First-principles data

Q: What does DFT-r2SCAN give for Mn3V3O8 (P-1)?
A: The maximum atomic magnetic moment μ$_{max}$ is 3.90 Bohr magnetons, the magnetization is 0.31 T and the E(lowest non-FM order) − E(FM) is -36.5 meV per magnetic atom.

Q: What does r²SCAN+rVV10 give for Sr3Zr4Zn10 (P-6m2) (remark: the magnetic order is undecided)?
A: The maximum atomic magnetic moment μ$_{max}$ is 0.05 Bohr magnetons, the magnetization is 0.02 T and the absolute DOS spin polarization at E$_{F}$ is 6 %.

Task: estimate the DFT-PBEsol result for Tm$_{6}$ZnSb$_{2}$ (P-62m) (remark: 4f moments left out; the magnetic order is undecided).
Answer: maximum atomic magnetic moment μ$_{max}$ 0.11 Bohr magnetons, magnetization 0.09 T, absolute DOS spin polarization at E$_{F}$ 3 % and E(lowest non-FM order) − E(FM) 4 meV per magnetic atom

Task: estimate the DFT-r2SCAN result for Co$_{31}$Pt$_{9}$Cu$_{6}$Ge$_{2}$ (P3m1) (remark: the magnetic order is undecided).
Answer: maximum atomic magnetic moment μ$_{max}$ 2.05 Bohr magnetons, magnetization 1.22 T, absolute DOS spin polarization at E$_{F}$ 41 % and E(lowest non-FM order) − E(FM) 1 meV per magnetic atom

Task: estimate the r²SCAN+U result for Zn5Ni24VO30 (C2/m).
Answer: maximum atomic magnetic moment μ$_{max}$ 2.24 Bohr magnetons, magnetization 0.06 T and E(lowest non-FM order) − E(FM) -74 meV per magnetic atom

Q: What does DFT-r2SCAN give for Ag8WSb7Te16 (R-3m) (remark: the magnetic order is undecided)?
A: The maximum atomic magnetic moment μ$_{max}$ is 1.97 Bohr magnetons, the magnetization is 0.04 T, the absolute DOS spin polarization at E$_{F}$ is 60 % and the E(lowest non-FM order) − E(FM) is -13 meV per magnetic atom.

Q: What does DFT-r2SCAN give for Cs$_{3}$W$_{2}$Si$_{2}$N$_{8}$ (Pmm2) (remark: the magnetic order is undecided)?
A: The maximum atomic magnetic moment μ$_{max}$ is 0.23 Bohr magnetons, the magnetization is 0.04 T, the absolute DOS spin polarization at E$_{F}$ is 66 % and the E(lowest non-FM order) − E(FM) is 2 meV per magnetic atom.

Task: estimate the DFT-r2SCAN result for Fe$_{2}$GaTe (P-62m).
Answer: maximum atomic magnetic moment μ$_{max}$ 2.80 Bohr magnetons, magnetization 0.00 T, absolute DOS spin polarization at E$_{F}$ 0.00 % and E(lowest non-FM order) − E(FM) -29 meV per magnetic atom

Q: What does DFT-r2SCAN give for Co$_{2}$GeO$_{6}$ (P4$_{2}$/mnm)?
A: The maximum atomic magnetic moment μ$_{max}$ is 0.61 Bohr magnetons, the magnetization is 0.29 T, the absolute DOS spin polarization at E$_{F}$ is 100 % and the E(lowest non-FM order) − E(FM) is 10.3 meV per magnetic atom.

Task: estimate the r²SCAN+rVV10 result for ThTaMoO6 (P21/c).
Answer: maximum atomic magnetic moment μ$_{max}$ 1.10 Bohr magnetons, magnetization 0.00 T and E(lowest non-FM order) − E(FM) -172 meV per magnetic atom

Task: estimate the DFT-r2SCAN result for Zr$_{3}$Ru$_{2}$Pb$_{2}$ (I4/mmm) (remark: the magnetic order is undecided).
Answer: maximum atomic magnetic moment μ$_{max}$ 0.20 Bohr magnetons, magnetization 0.07 T, absolute DOS spin polarization at E$_{F}$ 6 % and E(lowest non-FM order) − E(FM) 2 meV per magnetic atom

Task: estimate the DFT-r2SCAN result for Ca$_{2}$La$_{4}$CoGe$_{5}$ (P2$_{1}$/m).
Answer: maximum atomic magnetic moment μ$_{max}$ 1.54 Bohr magnetons, magnetization 0.00 T, absolute DOS spin polarization at E$_{F}$ 0.00 % and E(lowest non-FM order) − E(FM) -5 meV per magnetic atom

Q: What does DFT-r2SCAN give for UTaC$_{2}$ (Pnma)?
A: The maximum atomic magnetic moment μ$_{max}$ is 1.06 Bohr magnetons, the magnetization is 0.00 T, the absolute DOS spin polarization at E$_{F}$ is 0.00 % and the E(lowest non-FM order) − E(FM) is -15 meV per magnetic atom.

Task: estimate the r²SCAN+U result for NiSeO$_{4}$ (Cmcm).
Answer: maximum atomic magnetic moment μ$_{max}$ 1.72 Bohr magnetons, magnetization 0.00 T and E(lowest non-FM order) − E(FM) -12 meV per magnetic atom

Q: What does r²SCAN+U give for Mn$_{8}$Sb$_{16}$O$_{33}$ (P1) (remark: the magnetic order is undecided)?
A: The maximum atomic magnetic moment μ$_{max}$ is 4.19 Bohr magnetons, the magnetization is 0.23 T and the E(lowest non-FM order) − E(FM) is -15 meV per magnetic atom.

Task: estimate the DFT-r2SCAN result for ordered LiW$_{0.5}$Mo$_{0.5}$Al$_{2}$ (P4/mmm).
Answer: maximum atomic magnetic moment μ$_{max}$ 0.83 Bohr magnetons, magnetization 0.02 T and absolute DOS spin polarization at E$_{F}$ 15 %

Q: What does r²SCAN+U give for CuMn$_{2}$GaO$_{6}$ (C2/c)?
A: The maximum atomic magnetic moment μ$_{max}$ is 3.30 Bohr magnetons, the magnetization is 0.00 T and the E(lowest non-FM order) − E(FM) is -1 meV per magnetic atom.

Q: What does DFT-r2SCAN give for CoRuAlSi (Pmma)?
A: The maximum atomic magnetic moment μ$_{max}$ is 0.71 Bohr magnetons, the magnetization is 0.00 T, the absolute DOS spin polarization at E$_{F}$ is 0.00 % and the E(lowest non-FM order) − E(FM) is -12 meV per magnetic atom.

Task: estimate the DFT-r2SCAN result for ordered Mg$_{0.5}$Zn$_{0.5}$Co$_{2}$B$_{2}$ (P2/c).
Answer: maximum atomic magnetic moment μ$_{max}$ 0.90 Bohr magnetons, magnetization 0.00 T, absolute DOS spin polarization at E$_{F}$ 0.00 % and E(lowest non-FM order) − E(FM) -11 meV per magnetic atom

Q: What does DFT-r2SCAN give for Ti$_{2}$MnOs$_{3}$ (P-3m1)?
A: The maximum atomic magnetic moment μ$_{max}$ is 3.42 Bohr magnetons, the magnetization is 0.45 T, the absolute DOS spin polarization at E$_{F}$ is 63 % and the E(lowest non-FM order) − E(FM) is 31.6 meV per magnetic atom.

Task: estimate the DFT-r2SCAN result for Ni$_{3}$PtN (Pm-3m).
Answer: maximum atomic magnetic moment μ$_{max}$ 0.43 Bohr magnetons, magnetization 0.34 T, absolute DOS spin polarization at E$_{F}$ 48 % and E(lowest non-FM order) − E(FM) 4 meV per magnetic atom

Task: estimate the r²SCAN+rVV10 result for Cs$_{2}$Au (P-3m1) (remark: the magnetic order is undecided).
Answer: maximum atomic magnetic moment μ$_{max}$ 0.02 Bohr magnetons, magnetization 0.03 T and absolute DOS spin polarization at E$_{F}$ 13 %

Task: estimate the DFT-HSE06 result for Heusler Cu2TiIn (Fm-3m).
Answer: maximum atomic magnetic moment μ$_{max}$ 0.13 Bohr magnetons and magnetization 0.03 T

Q: What does DFT-HSE06 give for Pb15NiS32 (C2)?
A: The maximum atomic magnetic moment μ$_{max}$ is 1.50 Bohr magnetons and the magnetization is 0.02 T.

Q: What does DFT-r2SCAN give for LiTiVO$_{4}$ (Imma)?
A: The maximum atomic magnetic moment μ$_{max}$ is 1.39 Bohr magnetons and the magnetization is 0.00 T.

Q: What does DFT-HSE06 give for FeO (C2/c)?
A: The maximum atomic magnetic moment μ$_{max}$ is 3.37 Bohr magnetons, the magnetization is 0.00 T and the E(lowest non-FM order) − E(FM) is -31 meV per magnetic atom.
Experimentally, FeO (Fm-3m) has an ordered moment of 4.03 μB (for Fe, for the composition Fe₀.₉₉O, at 8 K, by neutron diffraction, on a powder).

Q: What does DFT-r2SCAN give for ScCo$_{3}$Al$_{6}$Si$_{2}$ (P6/mmm)?
A: The maximum atomic magnetic moment μ$_{max}$ is 0.56 Bohr magnetons, the magnetization is 0.01 T, the absolute DOS spin polarization at E$_{F}$ is 9 % and the E(lowest non-FM order) − E(FM) is -8 meV per magnetic atom.

Task: estimate the DFT-r2SCAN result for LuNi$_{3}$ (Pm-3m).
Answer: maximum atomic magnetic moment μ$_{max}$ 0.27 Bohr magnetons, magnetization 0.13 T, absolute DOS spin polarization at E$_{F}$ 81 % and E(lowest non-FM order) − E(FM) 18 meV per magnetic atom

Q: What does r²SCANh give for MoZn$_{4}$In$_{7}$Sn$_{4}$Sb$_{15}$Br (P1)?
A: The maximum atomic magnetic moment μ$_{max}$ is 2.23 Bohr magnetons and the magnetization is 0.03 T.

Task: estimate the DFT-r2SCAN result for RuSb$_{2}$O$_{6}$ (P4$_{2}$/mnm) (remark: the magnetic order is undecided).
Answer: maximum atomic magnetic moment μ$_{max}$ 0.14 Bohr magnetons, magnetization 0.02 T and absolute DOS spin polarization at E$_{F}$ 86 %

Q: What does DFT-r2SCAN give for RuTaO4 (P-421m)?
A: The maximum atomic magnetic moment μ$_{max}$ is 0.47 Bohr magnetons, the magnetization is 0.00 T and the E(lowest non-FM order) − E(FM) is -12 meV per magnetic atom.

Task: estimate the DFT-r2SCAN result for FeCo6Ni (P-6m2).
Answer: maximum atomic magnetic moment μ$_{max}$ 2.87 Bohr magnetons, magnetization 1.91 T, absolute DOS spin polarization at E$_{F}$ 62 % and E(lowest non-FM order) − E(FM) 129 meV per magnetic atom